DFT results

- orthorhombic silicon disulfide, -1.5% uniaxial strain along [010]: r²SCAN+D3(BJ) atomic volume 24.1 Å3/atom; vs expt.: unstrained SiS2 (Ibam): volume 24.96 Å³/atom (diffraction)
- Nb₃Mo₃CuAl (R3): BEEF-vdW atomic volume 16.2 Å3/atom
- PtCu₃Ag₂ (P3̄m1): HSE atomic volume 14.5 Å3/atom
- Cs₂WO₂F₄ (C2/m): SCAN+rVV10 atomic volume 18.3 Å3/atom
- ScAg5Si (P4/mmm): r²SCAN atomic volume 18.4 Å3/atom
- WTiSi₄ (P4/nmm): r²SCAN atomic volume 13.7 Å3/atom
- Mg₂SSe (I4̄2d), -3% biaxial strain in the (001) plane: PET-OMAD-S+D3(BJ) (machine-learned potential) atomic volume 23.1 Å3/atom
- Sc3ZrCu2 (P4/mmm), +2.4% biaxial strain in the (001) plane: r²SCAN+D3(BJ)+SOC atomic volume 19.3 Å3/atom